We ran DFT-PBEsol on Ca7La (space group P-6m2) (-1% biaxial strain in the (0001) plane) and found that its density of states within about 0.2 eV of the Fermi level is 1.484 states/eV per atom, its energy relative to the unstrained cell is 1.642 meV/atom and its mean in-plane stress, positive in tension is -0.514 GPa. We ran DFT-PBEsol on HfMoCN (space group P3m1) (-3% biaxial strain in the (0001) plane) and found that its lattice constant a is 2.883 Å, its lattice constant c is 5.800 Å, its density is 11.95 g/cm³, its mean distance to the nearest neighbour is 2.167 Å, its shortest distance from Mo to its first shell of neighbours is 2.125 Å and its longest distance from Mo to its first shell of neighbours is 2.146 Å. When Au2In6Sn (space group P-3m1) (+1.2% biaxial strain in the (0001) plane) is calculated with DFT-r2SCAN, the volume is 26.3 Å³/atom. We ran DFT (LDA) on Ca2AlTaO6 (space group P4/mmm) and found that its density is 5.659 g/cm³, its mean distance to the nearest neighbour is 2.015 Å, its lattice constant a is 3.844 Å, its lattice constant c is 7.628 Å and its mean distance from the Ca site to its 12 nearest neighbours is 2.725 Å. We ran DFT (LDA) on Hf4ZrC5 (space group R-3m) (-2.25% biaxial strain in the (0001) plane) and found that its density of states within about 0.2 eV of the Fermi level is 0.144 states/eV per atom. When AlIn2GaAs4 (space group P-42m) (+0.8% uniaxial strain along [001]) is calculated with DFT-PBEsol, the volume is 25.4 Å³/atom. We ran DFT-r2SCAN on Nb4BCTe2 (space group P-3m1) and found that its density of states within about 0.2 eV of the Fermi level is 0.476 states/eV per atom. We ran DFT-PBEsol on HfO2 (space group P42/nmc) (+3% biaxial strain in the (001) plane) (remark: doubtful) and found that its lowest optical phonon at the zone centre (negative if imaginary) is -76.21 cm⁻¹. We ran DFT-PBE on BaSrRu2O6 (space group Amm2) (+1% uniaxial strain along [100]) and found that its longest distance from Sr to its first shell of neighbours is 2.645 Å and its mean transverse strain is -0.331 %. We ran DFT (LDA) on ScGaAl2N4 (space group P-42m) and found that its calculated smallest direct gap is 3.520 eV. We ran DFT-PBEsol on Nd2ZnTiO6 (space group P4/mmm) (at 5 GPa) and found that its calculated band gap is 0.00 eV. We ran DFT-r2SCAN on Ga2TeS (space group Fmmm) (at 3 GPa) and found that its lattice constant a is 6.356 Å, its lattice constant b is 10.69 Å, its lattice constant c is 10.99 Å, its density is 5.324 g/cm³, its mean distance to the nearest neighbour is 2.594 Å and its shortest distance from S to its first shell of neighbours is 2.293 Å. When NaNdS2 (space group R-3m) is calculated with DFT-PBE (remark: without LO-TO splitting), the top optical phonon is 243 cm-1. We ran DFT-PBE on Cu2InAlO4 (space group P-3m1) (remark: without LO-TO splitting) and found that its top optical phonon is 719 cm-1. When Co4N (space group Pm-3m) (spins ferromagnetic) is calculated with DFT-PBE, the calculated band gap is 0.00 eV. We ran MACE-MPA-0 (machine-learned potential) on CoNiCuAl (space group F-43m) (remark: not the ground state) and found that its bulk modulus is 165 GPa. We ran DFT-r2SCAN on HfRhGe (space group P-62m) (+3% biaxial strain in the (10-10) plane, other dimensions held) and found that its density of states within about 0.2 eV of the Fermi level is 0.552 states/eV per atom, its energy relative to the unstrained cell is 36.19 meV/atom and its mean in-plane stress, positive in tension is 11.21 GPa. We ran DFT (LDA) on TlAlF4 (space group P4/mmm) and found that its volume is 13.3 Å³/atom. When it is measured, the volume is 14.36 Å³/atom (diffraction). We ran DFT-PBEsol on Fe3Pt4Ni5 (space group Pmmm) (+1.2% uniaxial strain along [001]) and found that its volume is 12.4 Å³/atom. We ran PBE+D3 on CsH2SbO4 (space group P21) and found that its mean electron mass is 0.63 m_e. When LaSc2BiO6 (space group R32) is calculated with CHGNet 0.3.0 (machine-learned potential), the volume is 13.4 Å³/atom. When CuGaW2O8 (space group P2) (+1.5% biaxial strain in the (010) plane) is calculated with DFT-PBE, the longest distance from Ga to its first shell of neighbours is 2.067 Å and the strain normal to the (010) plane is -1.450 %. When VReIr6 (space group P-6m2) (-0.75% biaxial strain in the (10-10) plane) is calculated with PET-OMat-S (machine-learned potential), the volume is 14.2 Å³/atom. We ran DFT (LDA) on Na3AgO (space group Pm-3m) (-2.4% biaxial strain in the (001) plane, other dimensions held) and found that its calculated smallest direct gap is 0.543 eV. When BiS2 (space group Pa-3) is calculated with PET-OMat-S (machine-learned potential) (remark: doubtful: it includes the strain energy of another functional's geometry), the energy relative to the C2/m structure is 271.2 meV/atom. We ran DFT-PBEsol on HfOs (space group Pm-3m) and found that its volume is 16.7 Å³/atom. Experiment gives HfOs (Pm-3m) a volume of 16.99 Å³/atom (diffraction). When Ruddlesden-Popper Sr2HfO4 (space group I4/mmm) is calculated with HSE03, the calculated band gap is 4.97 eV. We ran DFT-PBEsol on CoPd3Si4 (space group Pm) and found that its volume is 13.7 Å³/atom. We ran rev-vdW-DF2 on MnBr2 (space group C2/m) and found that its volume is 26.2 Å³/atom. We ran DFT-r2SCAN on GaAlSb2 (space group Cm) and found that its calculated smallest direct gap is 0.710 eV. We ran MACE-MPA-0 (machine-learned potential) on CaAlGe (space group P-6m2) and found that its lowest optical phonon at the zone centre (negative if imaginary) is -69.45 cm⁻¹. When Sr2ZrTiO6 (space group I4/m) (at 4 GPa) is calculated with rigid-ion Morse (force field), the volume is 12.8 Å³/atom.